Benchmark for Tm2V2O7 (Fd-3m)

Lattice constant a: measured: 9.957 Å (cubic); 9.973 Å (neutron diffraction) | calculated: PBE+U 10.03 Å